Computed values

With vdW-DF-C09, we obtain for monoclinic Ir3Cu4Al3 (space group #10) (remark: doubtful: it includes the strain energy of another functional's geometry) a formation energy from the elements of -0.2 eV atom⁻¹.
Calculations on UN (space group Fm-3m) with DFT-LDA yield a c44 of 32.59 GPa, a maximum site-projected spin moment of 0.766 μ_B, a Poisson's ratio (Voigt–Reuss–Hill average) of 0.380, a speed of sound (longitudinal, polycrystalline) of 4.742 km s⁻¹, a polycrystalline shear wave velocity of 2.087 km s⁻¹ and a Debye temperature from elastic constants of 293.1 K. As measured, it has an ordered moment of 0.75 μB (NaCl type, for U, 0 K, neutron diffraction), a Poisson's ratio of 0.24 (cubic), a longitudinal speed of sound of 4.8 km/s (corrected to zero porosity, by ultrasonic pulse-echo, on a polycrystal), a transverse speed of sound of 2.75 km/s (polycrystal, ultrasonic pulse-echo) and a Debye temperature of 366 K (rock-salt).
With PBEsol+DMFT, we obtain for Ir substituting for Ru in CaRuO4 (space group I41/amd) (1 in 8) a maximum long-time d-shell magnetic moment in the paramagnetic phase of 1.211 μ_B and a highest instantaneous on-site magnetic moment of the d electrons of 1.913 μ_B.
With DFT (r2SCAN), we obtain for the (010) surface of YScTe3 (space group P21/m) (4.2 Å film) an E_vac − E_CBM of 4.3 eV.
With MACE-MPA-0 (machine-learned potential), we obtain for a substitutional Te atom (Te_Sn) in gray tin (Sn) (sublattice concentration 1/32) a substitution energy of 0.5 eV.
Calculations on a Hg-on-In substitution (Hg_In) (site 3 of 5) in orthorhombic ordered InP0.125As0.875 (space group #38) (sublattice concentration 1/16) with hybrid DFT (HSE06) yield a theoretical largest eigenvalue gap in the neighborhood of the Fermi level of 0.275 eV and a theoretical HOMO-LUMO energy gap ΔE_HL of 0.000 eV.
With hybrid DFT (HSE06), we obtain for a (001)-oriented surface of monoclinic Ag2SO3 (space group #14) (thickness t = 14.1 Å) a theoretical band gap of 3.7 eV. In the lab, bulk Ag2SO3 (P21/c) shows an optical gap of 3.31 eV (powder, UV-vis diffuse reflectance).
With r²SCAN+rVV10+SOC, we obtain for a sheet of monoclinic Ge4SSe2Te (space group #6) (1L) a cleavage energy of 0.5 J/m².
With hybrid DFT (HSE06), we obtain for a Cu-on-Pb substitution (Cu_Pb) in rhombohedral La2PbTiO6 (space group #146) (sublattice concentration 1/4) a theoretical largest eigenvalue gap in the neighborhood of the Fermi level of 2.339 eV, a theoretical HOMO-LUMO energy gap ΔE_HL of 1.172 eV, a total magnetization of the cell of 1 μ_B and a maximum site-projected spin moment of 0.684 μ_B.
Calculations on a neutral Te antisite on the In site (Te_In) (next to 3 S and 3 Te) in rhombohedral In2Ga2STe3 (space group #160) (pure-element reservoirs, 32-atom supercell) with DFT-LDA (remark: doubtful: it includes the strain energy of another functional's geometry) yield an E_f of 0.8 eV.
Calculations on monoclinic KNaRu2O6 (space group #15) with DFT (PBEsol) (remark: not the ground state; without LO-TO splitting) yield a highest Γ-point phonon frequency of 881 cm^-1.
With optB88-vdW, we obtain for tetragonal Pt2Pd3 (space group #139) a mean density of states in a window of roughly ±0.4 eV centred on E_F of 1.665 states/eV per atom.
With DFT (r2SCAN), we obtain for a Cl-on-Te substitution (Cl_Te) in monoclinic Ag2HgGeS3Te (space group #8) (sublattice concentration 1/4) a unit-cell parameter a of 8.523 Å, a unit-cell parameter b of 8.122 Å, a length of lattice vector c of 7.134 Å, a mean dopant-site bond length (CN = 4) of 3.071 Å and a relative change in volume per atom of 1.206 %.
Calculations on a neutral H self-interstitial (H_i) in orthorhombic CsB3H8 (space group #63) (72-site supercell) with MS0 yield a theoretical largest eigenvalue gap in the neighborhood of the Fermi level of 2.854 eV and a theoretical HOMO-LUMO energy gap ΔE_HL of 1.284 eV.
With DFT (PBEsol), we obtain for a Ti-on-Ru substitution (Ti_Ru) in orthorhombic RuB2 (space group #59) (sublattice concentration 1/8) a substitution energy of -0.9 eV.
With AM05, we obtain for a Te-on-Ag substitution (Te_Ag) in orthorhombic AgCNS (sublattice concentration 1/8) (remark: doubtful: it includes the strain energy of another functional's geometry) a substitution energy of 1.4 eV.
With optB88-vdW, we obtain for a neutral S vacancy (site 3 of 6) in HfSn4S6Se4 (space group P3m1) (45-atom cell, from the pure elements) (remark: doubtful: it includes the strain energy of another functional's geometry) an E_f of 1.4 eV.
With DFT-LDA, we obtain for monoclinic W5MoIr5Cu (space group #6) a mean density of states in a window of roughly ±0.4 eV centred on E_F of 0.602 states/eV per atom.
Calculations on monoclinic K3AgAu2As2 (space group #12) with hybrid DFT (HSE06) yield a bulk modulus K of 24 GPa.
With HSE06+BSE, we obtain for Si2N2O (space group Cmc21) a median photon energy hν for optical transitions of 9.899 eV.
With optB88-vdW, we obtain for trigonal Ba5Nb4O15 (space group #164) (remark: doubtful: it includes the strain energy of another functional's geometry) a formation energy from the elements of -3.3 eV atom⁻¹.
Calculations on Mg3Cd2HgTe6 (space group Cm) with GW (G0W0@HSE06) yield a theoretical band gap of 2.2 eV.
With rev-vdW-DF2, we obtain for orthorhombic YFBr2 (space group #71) a theoretical E_g (direct) of 3.678 eV.
With optB86b-vdW, we obtain for a (001)-oriented surface of orthorhombic Ir2Rh (space group #71) (thickness t = 16.2 Å) a theoretical band gap of 0.0 eV.
With DFT (PBEsol), we obtain for a (100)-oriented surface of tetragonal BaIrNiSi2 (space group #119) (thickness t = 6.0 Å) an E_vac − E_F of 3.4 eV.
With hybrid DFT (HSE06), we obtain for LuScV2O8 (space group I-4) (remark: doubtful) a harmonic average of the effective mass of holes over crystal directions of 2.013 m0.
With DFT (r2SCAN), we obtain for a (100)-oriented surface of tetragonal BaMg2Ge2 (space group #139) (thickness t = 6.9 Å) an E_surf of 1.0 J/m².
With DFT (r2SCAN), we obtain for the (110) surface of Cs2HgF6 (space group Fm-3m) (6.4 Å film) an E_vac − E_F of 7.4 eV.
Calculations on a Hf-on-Sr substitution (Hf_Sr) (9-fold site) in tetragonal Sr2Ir2InSi (space group #99) (sublattice concentration 1/8) with BEEF-vdW yield a substitution energy of 0.6 eV.
Calculations on a (110)-oriented surface of tetragonal Sn3Te (space group #123) (thickness t = 6.1 Å) with DFT-LDA (remark: doubtful: it includes the strain energy of another functional's geometry) yield an E_surf of 0.4 J/m².
With hybrid DFT (HSE06), we obtain for the (11-20) surface of InAlBP3 (space group P3m1) (3.7 Å film) an E_vac − E_CBM of 3.8 eV.
With hybrid DFT (HSE06), we obtain for a (11-20)-oriented surface of rhombohedral Ga5N2As2Sb (space group #160) (thickness t = 3.7 Å) an ionization potential (IP) of 5.7 eV.